Computed values

* SeO3Cl2 in Cm: HSE06 calculated VBM–CBM gap 4.17 eV
* NbO2F in Pma2: r2SCAN+D4 calculated VBM–CBM gap 2.62 eV; vs measured: NbO2F (alloy, Pm-3m): band gap = 3.29 eV (UV-vis diffuse reflectance)
* CeCI in C2/m: r2SCAN+rVV10 calculated VBM–CBM gap 0.08 eV
* SnGeS2 in R3m: HSE06 calculated VBM–CBM gap 0.30 eV
* GePH2 in I4_1: r2SCAN calculated VBM–CBM gap 3.18 eV
* Th3P4-type Ti3N4: HSE06 calculated VBM–CBM gap 1.05 eV; vs measured: Ti3N4 (phase not stated): optical gap = 0.93 eV
* LaZnSn in P6_3/mmc: HSE06 calculated VBM–CBM gap 0.00 eV
* Li2NCl2 in I4/mmm: DD-r2SCANH calculated VBM–CBM gap 7.81 eV
* lucabindiite (KAs4O6Cl): HSE06 calculated VBM–CBM gap 4.67 eV
* Ca2BeN2 in I4/mmm, start: r²SCAN: GW (G0W0 from r2SCAN) calculated VBM–CBM gap 2.40 eV
* K2PbO3 in P6_3/mcm: DD-r2SCANH with spin-orbit coupling calculated VBM–CBM gap 3.31 eV
* Sc2TaPt5 in P4/mmm: PBE calculated VBM–CBM gap 0.00 eV